DFT-PBEsol run on AgBiS2 [R-3m] finished: theoretical bandgap energy = 0.34 eV; vs experiment: AgBiS2 (alloy, Fm-3m): band gap = 0.98 eV (295 K, UV-Vis-NIR absorption)
revPBE run on 3R-TaS2 [R3m], sheet, 1 layer finished: theoretical bandgap energy = 0.00 eV
HSEsol run on Al5PAs3Sb [Imm2], (010) surface, 4.1 Å film finished: theoretical bandgap energy = 2.08 eV
DFT-PBEsol run on HfSiC2 [R3m, No. 160], (11-20)-oriented surface, thickness t = 6.6 Å finished: theoretical bandgap energy = 0.82 eV
HSE06@PBE run on rock-salt NaCl [Fm-3m, No. 225], (110)-oriented surface, thickness t = 16.1 Å finished: theoretical bandgap energy = 5.61 eV; vs experiment: bulk NaCl (rock-salt, Fm-3m): band gap = 8.5 eV (approximate)
DFT-PBEsol run on α-Ga, (010)-oriented surface, thickness t = 15.3 Å finished: theoretical bandgap energy = 0.00 eV; vs experiment: bulk Ga (Cmce): band gap = 0 eV (a metal, no gap)
DFT-PBE run on TiCrCN [P4/mmm, No. 123], (110)-oriented surface, thickness t = 4.2 Å (remark: doubtful) finished: theoretical bandgap energy = 0.00 eV
DFT-PBE run on 1H-AlCaSi, (11-20)-oriented surface, thickness t = 12.6 Å finished: theoretical bandgap energy = 0.00 eV; vs experiment: bulk AlCaSi (P-6m2): band gap = 0 eV (a metal, no gap)
AM05 run on TiHfO4 [P2_1, No. 4], (100)-oriented surface, thickness t = 14.6 Å finished: theoretical bandgap energy = 2.30 eV; vs experiment: TiHfO4 (orthorhombic, Pbcn): optical gap = 3.42 eV (film, as deposited, indirect allowed transition, XPS Hf:Ti 0.48:0.52, optical absorption)
DFT-HSE06 run on Bi3SbSe3Te3 [Cm, No. 8], two-dimensional (2D) nanosheet, 2L finished: theoretical bandgap energy = 0.89 eV
DFT-HSE06 run on InScYN3 [I4mm, No. 107] finished: theoretical bandgap energy = 1.73 eV
DFT-PBE run on AlGaInP3 [P3m1, No. 156], (11-20)-oriented surface, thickness t = 5.9 Å finished: theoretical bandgap energy = 0.59 eV
optB86b-vdW run on β-GaSe [P63/mmc], sheet, 1 layer finished: theoretical bandgap energy = 1.98 eV; vs experiment: GaSe (P63/mmc): band gap = 2.3 eV (film, 3 layers, 77 K, scanning tunnelling spectroscopy)
HSE06@PBE run on wurtzite SiGe [P6_3mc, No. 186], (10-10)-oriented surface, hydrogen-terminated film, 10.2 Å thick (remark: doubtful: the k-mesh, or the interpolation on it, may be too coarse) finished: theoretical bandgap energy = 1.47 eV; vs experiment: Si0.5Ge0.5 (alloy, amorphous): optical gap = 1.45 eV (film, hydrogenated a-Si,Ge:H, about 50 at.% Ge, glow discharge, Tauc plot)
DFT (LDA) run on AlGaIn2N4 [Pm, No. 6] finished: theoretical bandgap energy = 1.08 eV
DFT-PBE run on Ru2CaPbO6 [I-42m, No. 121] finished: theoretical bandgap energy = 0.00 eV